Calculated properties

ordered Mg0.5Zn0.5O (R-3m), (0001) in-plane biaxial strain of +1.5% by rigid-ion Morse (force field) → energy relative to the unstrained structure 4.618 meV/atom, mean biaxial stress (tension positive) 5.189 GPa
TaVO5 (P2_1/m), +2.25% [100]/[010] shear strain by SCAN (remark: doubtful) → electron effective mass m* 3.86 m_e
MoSe2, sheet, -1.2% uniaxial strain in its plane, at right angles to a shortest lattice vector by PBEsol → calculated lowest direct band-gap energy E_dir 1.623 eV
Ti2CO2 (I4/mmm) by rVV10 → volume 12.9 A^3/atom
TaZn2 (P63/mmc), +2% biaxial strain in the (0001) plane by PET-MAD-S 1.6 (machine-learned potential) → volume 14.9 A^3/atom
ThIrCd (P-62m) by MACE-MPA-0 (machine-learned potential) → formation energy per atom -0.60 eV/atom
Co2NiSn6 (P-3m1) by PBE → volume 20.2 A^3/atom
TiMoSe2 (P-3m1) by PBE → calculated band gap Eg 0.00 eV
InBP2 (P-4m2) by SevenNet-0 (machine-learned potential) → c44 33.59 GPa
CsW2S6 (Fd-3m) by PET-OMAD-S (machine-learned potential) → VRH shear modulus G 39.63 GPa, Young's modulus (Voigt–Reuss–Hill average) 97.18 GPa, c11 102.9 GPa, c12 37.23 GPa, c44 44.95 GPa
copper monoxide (P4_2/mmc) by PBE → lattice constant a 2.944 angstrom, c-axis lattice parameter 5.160 angstrom, ρ_calc 5.907 g/cm³, avg. NN distance rNN 1.957 angstrom; vs measured: CuO (C2/c): density 6.45 g/cm³ (298 K)
MgGeO2 (C2/m) by HSE06@PBE → calculated band gap Eg 3.44 eV
ordered Ge0.75Si0.25 (P3m1), (0001) in-plane biaxial strain of +2.4% by PBEsol (remark: doubtful) → energy relative to the unstrained structure 13.29 meV/atom
Ba2HfZrO6 (P4/mmm) by SCAN → electron effective mass m* 0.52 m_e
Al2Cu (P-3m1) by PBE → volume 14.8 A^3/atom; vs measured: Al2Cu (I4/mcm): volume 14.96 Å³/atom (diffraction)
GeSe, sheet by revTPSS → calculated lowest direct band-gap energy E_dir 0.990 eV